Calculated properties

1. L12 Pt3In: rev-vdW-DF2 V/N 16 Å3/atom; vs measured: volume 15.86 Å³/atom (diffraction)
2. CrMn2Ni (Fm-3m), +1.2% biaxial strain in the (001) plane: optPBE-vdW (remark: doubtful) V/N 12 Å3/atom
3. RbLi2CuSe2 (I4mm, #107): DFT (r2SCAN) V/N 25 Å3/atom
4. Li2MgCl2Br2 (Cmmm, #65): DFT-PBEsol V/N 21 Å3/atom